Simulation summary

Compound & Space group & experimental value & Functional & Volume [A^3/atom] \\
\hline
SrCdO2 & Pmmm & - & HSE06 & 14.9 \\
GdMnO$_3$ & Pnma, orthorhombic & volume = 11.59 Å³/atom (diffraction) & PBE & 11.8 \\
HgZrTe2 & P63/mmc & - & r²SCAN & 32.8 \\
orthorhombic Ti$_2$IBr$_3$ & Pmn2$_1$ & - & r2SCAN+rVV10 & 28.1 \\
Cs$_2$GaH$_3$ & Cmcm, orthorhombic & - & HSEsol & 25.1 \\
Li$_{10}$Ni$_{27}$Sn$_3$O$_{40}$ & P1, triclinic & - & r2SCAN+U & 9.2 \\
GaTeBr & Pnnm, orthorhombic & - & r2SCAN+D4 & 31.3 \\
LaFe$_2$P$_2$ & I4/mmm, tetragonal & - & PBE & 15.9 \\
Lu$_2$CI$_2$ & P3m1, trigonal & - & r2SCAN+rVV10 & 25.1 \\
NaVH$_4$ & P4mm, tetragonal & - & r²SCAN & 8.4 \\
K$_2$CoO$_3$ & Cmcm, orthorhombic & - & r2SCAN+rVV10 & 14.6 \\
LiAgS & Fddd, orthorhombic & - & r2SCAN+rVV10 & 17.3 \\
AlSiCN & P3m1, trigonal & - & HSE06 & 10.6 \\
Nb$_5$Ga$_3$ & I4/mcm, tetragonal & volume = 16.78 Å³/atom (diffraction) & r²SCAN & 16.8 \\
Mg$_2$Ag & Pnma, orthorhombic & - & PBE & 19.9 \\
Cu$_3$AsS$_4$ & I$\bar{4}$2m, tetragonal & Cu3AsS4 (Pmn21): volume = 18.27 Å³/atom (diffraction) & HSEsol & 17.7 \\
Pb$_2$WO$_5$ & P4mm, tetragonal & - & r2SCAN+rVV10 & 17.5 \\
LiAsSe$_2$ & P2$_1$/c, monoclinic & LiAsSe2 (Cc): volume = 21.74 Å³/atom (100 K, diffraction) & r2SCAN+rVV10 & 22.3 \\
CaTaF$_7$ & Imm2, orthorhombic & - & HSE06 & 15.7 \\
Mg$_3$VO$_4$ & R$\bar{3}$m, rhombohedral & - & r²SCAN & 9.4 \\
Er$_3$Au & Pnma, orthorhombic & - & r²SCAN & 27.1 \\
Heusler Ni$_2$TiAl & - & - & PBE & 12.8 \\
TiTaMo & I4mm, tetragonal & - & r²SCAN & 16.7 \\
Zr$_2$N$_2$Se & P$\bar{3}$m1, trigonal & - & r2SCAN+rVV10 & 15.2 \\
Gd(NH$_2$)$_3$ & P6$_3$/m, hexagonal & - & r2SCAN+rVV10 & 7.7 \\
Zn$_2$Fe$_2$S$_5$ & P1, triclinic & - & r²SCAN & 20.6 \\
NiCl2 & R-3m & volume = 20.31 Å³/atom (diffraction) & HSE06 & 23.4 \\
Fe$_2$Hf$_3$Ta$_2$O$_{13}$ & C2/m, monoclinic & - & PBE & 13.5 \\
KTaWO$_6$ & R3, rhombohedral & - & r²SCAN & 16.3 \\
Ba5PbP2 & C2/c & - & r2SCAN+rVV10 & 39.0 \\
Ce$_2$In$_4$SnBi & I4/mmm, tetragonal & - & r²SCAN & 27.0 \\
Cs$_3$W$_2$Br$_9$ & R3m, rhombohedral & - & r2SCAN+rVV10 & 32.4 \\